* GaAs: PBE volume 24 Å³/atom; vs experiment: volume = 22.59 Å³/atom (diffraction)
* rhombohedral CaGeO$_3$ in R$\bar{3}$c: PBE volume 15 Å³/atom; vs experiment: CaGeO3 (Pnma): volume = 10.32 Å³/atom (diffraction)
* rock-salt PbTe in Fm$\bar{3}$m, (001) biaxial strain, ε = +2.25%: PBE volume 37 Å³/atom; vs experiment: unstrained PbTe (Fm-3m): volume = 33.61 Å³/atom (298 K, diffraction)
* Ca3CdHg2 in P-3m1: LDA volume 25 Å³/atom
* trigonal BeZnS$_2$ in P3m1, uniaxial [0001] strain of -2%: PBEsol volume 16 Å³/atom
* orthorhombic Sc$_2$GaN$_3$ in Immm: WC volume 11 Å³/atom
* magnesite (MgCO3) in R-3c: LDA volume 9 Å³/atom; vs experiment: volume = 9.30 Å³/atom (diffraction)
* tetragonal RuIrGeV in P4mm: AM05 volume 13 Å³/atom
* cubic TiC, (001) biaxial strain, ε = -1.6%: PBEsol volume 10 Å³/atom; vs experiment: unstrained TiC (Fm-3m): volume = 10.13 Å³/atom (diffraction)
* InN: PBE volume 16 Å³/atom; vs experiment: volume = 15.39 Å³/atom (diffraction)
* hexagonal HfNbN$_2$ in P$\bar{6}$m2: WC volume 11 Å³/atom
* B11 TiCu, (110) biaxial strain, ε = -1.2%: SevenNet-0 (machine-learned potential) volume 14 Å³/atom; vs experiment: unstrained TiCu (P4/nmm): volume = 14.22 Å³/atom (diffraction)
* cubic Pb in Fm$\bar{3}$m: PBE volume 32 Å³/atom; vs experiment: volume = 30.33 Å³/atom (diffraction)
* tetragonal Hf$_3$ZrN$_4$ in P4/mmm: LDA volume 11 Å³/atom
* fergusonite LaNbO$_4$: PBEsol volume 14 Å³/atom; vs experiment: volume = 13.85 Å³/atom (diffraction)
* antifluorite Na$_2$Se in Fm$\bar{3}$m, (001) biaxial strain, ε = +1%: PBE+D3(BJ) volume 26 Å³/atom; vs experiment: unstrained Na2Se (Fm-3m): volume = 26.31 Å³/atom (diffraction)